First-principles data

self-consistent phonons (a learned potential corrected by r2SCAN+rVV10, on DFT's structure as the potential relaxed it when warm) predicts that trigonal Mg₄CdSe₅ (P3m1, No. 156) has a dynamical stabilization temperature (SCPH, r2SCAN-corrected potential) of 0.0 K, a SCPH anharmonicity σ at room temperature excluding zero-point fluctuations (interatomic potential corrected to the r2SCAN level) of 0.23, a static ω of the softest cell-doubling phonon (T = 300 K, SCPH, r²SCAN-corrected ML potential) of 36 1/cm, a static ω(Γ) of the lowest optical branch at room temperature (SCPH, ML potential corrected to r2SCAN) of 18 1/cm, a static frequency of the lowest zone-center optical phonon, if polar, at room temperature (SCPH, r2SCAN-corrected potential) of 18 1/cm and a lowest static phonon frequency in the supercell at room temperature (SCPH, r2SCAN-corrected potential) of 18 1/cm. G0W0 from r2SCAN predicts that Ba3Sn2O6 (R3c) (gap: G0W0) has a calculated Eg^dir (G0W0, no excitonic effects) of 3.97 eV. r2SCAN+rVV10 gives the (131) monoclinic NaTlGa₂Te₃ surface (C2/m, No. 12) a specific surface energy of 0.35 J m-2. G0W0 from r2SCAN predicts that trigonal Ir₂Ga₃ (P3̄m1, No. 164) has a G0W0 electron lifetime at 2 eV of 8.5 fs, an electron IMFP at 2 eV (G0W0) of 6.5 nm, an electron IMFP at 5 eV (G0W0) of 2.5 nm, a hot-hole lifetime at 2 eV (G0W0) of 4.9 fs and an inelastic mean free path (IMFP) of 2 eV holes from G₀W₀ of 1.3 nm. DFT-r2SCAN gives orthorhombic LuCoH₃ (Cmcm, No. 63) an incompressibility of 112 GPa. DFT-HSE06 gives cubic WSi₂O₇ (Pa3̄, No. 205) a calculated smallest direct gap of 4.67 eV and a calculated E_gap with SO coupling of 4.49 eV. DFT-r2SCAN predicts that cubic KBa₃Ca₁₂Nb₁₆O₄₈ (Fm3̄, No. 202) has a crystal density of 5.25 g/cm^3, a signed distance to the hull of all other phases (positive above) of 57 meV/atom, an energy of cohesion of 6.44 eV atom⁻¹ and a density of states at the Fermi energy of 0.28 per eV per atom. Boltzmann equation in the hybrid HSE06 gives ScAlF6 (P312) (temperature: 300) a κl,avg (HSE06, T = 300 K) of 10.9 W/m·K, a κL along the lowest-κ direction at room temperature (HSE06, BTE) of 8.52 W/m·K, a κL,max/κL,min at room temperature (HSE06, BTE) of 1.84, an average phonon linewidth-to-frequency ratio at room temperature from the Boltzmann transport equation with HSE06 of 1.44 % and a κC/(κP + κC) at room temperature (phonon BTE, HSE06) of 3.04 %. DFT-r2SCAN predicts that orthorhombic sodium ditungstate (Cmc2₁, No. 36) has a crystal density of 6.32 g/cm^3, a signed distance to the hull of all other phases (positive above) of 9 meV/atom and an energy of cohesion of 5.78 eV atom⁻¹. full matrix elements in PBEsol, on HSE06's bands gives orthorhombic Cd₂ZnSe₂S (Cmc2₁, No. 36) a mobility of electrons from a full-matrix-element calculation of 620 cm2/V·s. r2SCAN, intrinsic part, bands filled at 300 K predicts that Ba2Pt5Au (P2/m) has a r2SCAN SHC of 413 ħ/e S/cm and a σSH (r2SCAN, spin ∥ spin current) of 739 ħ/e S/cm. phonons alone in r2SCAN, at 300 K predicts that tetragonal NbZn₂Ga (P4/mmm, No. 123) (spin-orbit: if heavy) has a phonon-limited electrical resistivity at room temperature of 7.09 micro-ohm cm and a r2SCAN electron mean free path at room temperature, including any spin-orbit correction of 25.3 nm. Ziman's formula (on r2SCAN's electron-phonon coupling, with PBEsol's spin-orbit correction) gives rock-salt indium monotelluride (spin-orbit: if heavy) a (1/ρ)(dρ/dT) of the phonon-limited resistivity at room temperature in r2SCAN with any SOC correction of 0.340 % per K. r2SCAN+U+rVV10 gives monoclinic LiCuO₂ (P2₁/c, No. 14) a G of 65 GPa and a tensile modulus of 159 GPa. HSE06, with r2SCAN's spin-orbit correction gives rhombohedral Tl₄Ge₈S₃ (R3̄m, No. 166) (wavelength: 850, thickness: 1500, diameter: 20, bias: 2, gap: HSE06, bands: hse06) a calculated photodiode band gap of 0.60 eV. HSE06+D3 predicts that tetragonal xenon difluoride (I4/mmm, No. 139) (non-spin-polarized) has a calculated smallest direct gap of 4.74 eV and a crystal density of 4.30 g/cm^3. Experiment gives XeF2 (tetragonal, I4/mmm) a density of 4.32 g/cm³ (calculated from crystal structure). DFT-r2SCAN predicts that tetragonal BaNd₂BeO₅ (I4/mcm, No. 140) has a volume of 13.4 Å³/atom. As measured, BaNd2BeO5 (P21/c) has a volume of 13.39 Å³/atom (diffraction). r2SCAN, for the best-conducting or the mean polarisation gives hexagonal RbB₄N₄ (P6̄m2, No. 187) (wavelength: 1550, thickness: 10) an Epl of the lowest plasmon mode (best-conducting or average polarization) of 1.73 eV and a photon energy at which the interband ε2 reaches 1 for the best-conducting or the mean polarization of 5.29 eV. HSE06 with independent particles predicts that orthorhombic MnTiO₄ (Cmmm, No. 65) (wavelength: 193) has an α at 193 nm based on the HSE06 electronic structure of 106.72 per μm and an independent-particle optical dielectric constant from the HSE06 band structure of 6.28. r2SCAN+rVV10 gives orthorhombic K₂Sn₂O₃ (Pmmn, No. 59) a net spin moment of 0.00 μB/atom. r2SCAN+rVV10 predicts that tetragonal SnSbTe (P4/nmm, No. 129) has a bandwidth of hyperbolic dispersion of 0.00 eV, a C* value in CIELAB colour space of 1, a L* of 91, a CIELAB a* of 1, a CIELAB b* of 1 and a lowest plasma energy Ep over electric-field directions of 4.64 eV. r2SCAN+rVV10 gives orthorhombic germanium disulfide (Pbam, No. 55) a calculated energy band gap of 1.47 eV. When GeS2 (amorphous) is measured, the optical gap is 3.15 eV. DFT-PBEsol gives the (100) surface of PbIn8O8 (Fm-3m) a specific surface energy of 0.45 J m-2. r2SCAN+rVV10 gives CuHg2GaTe4 (I-4) a crystal density of 7.11 g/cm^3, a signed distance to the hull of all other phases (positive above) of 0 meV/atom and an energy of cohesion of 2.57 eV atom⁻¹. r2SCAN with independent particles and G0W0's gap, at long wavelengths gives tetragonal LiLuMg₁₈Se₁₆S₄ (P4/mmm, No. 123) an independent-particle birefringence Δn in the long-wavelength limit of 0.000 and a long-wavelength refractive index (IPA) of 2.28. DFT-r2SCAN predicts that the (10-12) surface of ZnBeMn2Ga4Mo3O16 (P3m1) (remark: may be polar) has a specific surface energy of 1.32 J m-2. DFT-r2SCAN gives the (101̄0) wurtzite manganese mononitride surface a specific surface energy of 1.11 J m-2. DFT-r2SCAN predicts that monoclinic CaAgI₃ (C2/c, No. 15) has a volume of 39.6 Å³/atom. DFT-r2SCAN predicts that CrB-type NbB (Cmcm) has a volume of 11.4 Å³/atom. As measured, it has a volume of 11.39 Å³/atom (diffraction). DFT-r2SCAN gives tetragonal Ir₂WO₆ (P4₂/mnm, No. 136) a calculated energy band gap of 0.00 eV. r2SCAN0, of the electrons alone, at long wavelengths gives monoclinic K₂Hf₃O₆(O₂) (P2₁/m, No. 11) an optical anisotropy Δn of 0.127 and a refractive index n of 1.646. DFT-r2SCAN gives the (0001) trigonal AgCu₅O₃ surface (P3̄m1, No. 164) a specific surface energy of 0.44 J m-2.